## PdNiSi2 (P21/m), (001) surface, 5.8 Å film
DFT (LDA) results
calculated band gap: 0.00 eV

## In3NAs2 (P3m1)
DFT-PBEsol results
electronic DOS in a window of about ±0.2 eV centered on the Fermi energy: 0.132 states/eV per atom

## (11-20)-oriented In2GaAs3 surface (P3m1), 10.7 Å thin film
DFT (LDA) results
valence band maximum below the vacuum level: 5.06 eV

## MgZnO2 (P3m1), (11-20) surface, 4.9 Å film
HSE06@PBE results
conduction band minimum below the vacuum level: 3.27 eV

## Sn3PtSe8 (C2/m), sheet, 1L
rev-vdW-DF2 results
valence band maximum below the vacuum level: 5.96 eV

## (10-10)-oriented ZnO surface, 5.7 Å thin film
PBE0@PBE results
valence band maximum below the vacuum level: 7.81 eV
experiment: ionisation energy = 7.82 eV ((10-10) face)

## orthorhombic WTe2, sheet, 1L
r²SCAN+rVV10 results
vacuum work function: 4.64 eV
experiment: WTe2 (Pmn21): work function = 4.9 eV ((001) face, laser ARPES)

## CsCaI2Br (Pmmm)
DFT-PBEsol results
calculated widest gap in the density of states around EF: 3.570 eV
calculated gap between the highest occupied and lowest unoccupied levels: 3.570 eV

## ZnGa2O4 spinel, neutral Ga vacancy, supercell of 28 atoms
DFT-PBEsol results
net spin magnetic moment per cell: 3 Bohr magnetons
max. atomic spin moment ms: 0.378 Bohr magnetons

## (0 1 0)-oriented Si2GeN4 surface (P21/m), 7.4 Å thin film
DFT (LDA) results
conduction band minimum below the vacuum level: 5.05 eV

## ordered GeS0.25Se0.25Te0.5 (Pm), sheet, 1L
DFT (LDA) results
calculated band gap: 0.54 eV

## (1 0 1)-oriented CuAl2-type Ta2Ni surface (I4/mcm), 5.6 Å thin film
DFT (LDA) results
mean nearest-neighbour distance: 2.490 Å
slab thickness between the outermost nuclei: 4.068 Å
minimum interatomic distance: 2.427 Å

## Co2Pd2Ag5Sn3 (P3m1)
DFT-PBEsol results
heat of formation: -0.02 eV/atom

## (0 0 1)-oriented BaSeS3 surface (P21/m), 20.4 Å thin film
PBE0@PBE results
conduction band minimum below the vacuum level: 3.30 eV

## Nb2CSn MAX phase (P63/mmc), O dopant on a C site, 12.5% O doping
DFT-PBEsol results
electronic DOS in a window of about ±0.4 eV centered on the Fermi energy: 0.504 states/eV per atom

## (1 1 0)-oriented ordered Sc0.5Al0.5N surface (P4/mmm), 19.3 Å thin film
DFT (LDA) results
remark: doubtful: it includes the strain energy of another functional's geometry
surface energy: 1.30 J m⁻²

## WMoC2 (P-3m1)
DFT-PBE results
volume per atom: 10.6 Å3/atom

## HfCl4 (P2/c)
PBE+D3(BJ) results
avg. distance from Hf to its 6 NNs: 2.484 Å

## VW (Cmmm), (100) surface, 9.3 Å film
DFT-PBE results
electronic DOS in a window of about ±0.2 eV centered on the Fermi energy: 1.748 states/eV per atom

## cotunnite-type SrH2 (Pnma), (001) surface, 18.0 Å film
DFT-PBEsol results
conduction band minimum below the vacuum level: 1.36 eV

## (0 1 0)-oriented ordered Ge0.5Si0.5O2 surface (Pc), 14.1 Å thin film
HSE06@PBE results
valence band maximum below the vacuum level: 9.40 eV

## Cs2ZnS2O6 (R-3m)
DFT-PBEsol results
remark: doubtful
direction-averaged hole mass mh (harmonic mean): 5.061 m₀

## CuCl (P42/ncm), sheet, 1L
DFT-HSE06 results
calculated minimum direct band gap: 4.098 eV
experiment: bulk CuCl (F-43m): band gap = 3.4 eV

## (0 0 1)-oriented BiS2 surface (C2/m), 22.0 Å thin film
DFT-r2SCAN results
valence band maximum below the vacuum level: 5.20 eV